First-principles data

| Formula | Space group | Theory | Computed band gap [eV] | lab value |
|---|---|---|---|---|
| SrFe2ZrO6 | R32 | HSEsol | 3.61 | - |
| 2H-indium arsenide | - | HSE06 hybrid DFT | 0.18 | InAs (wurtzite, P63mc): band gap = 0.44 eV (nanostructure, 300 K, polarized photocurrent spectroscopy) |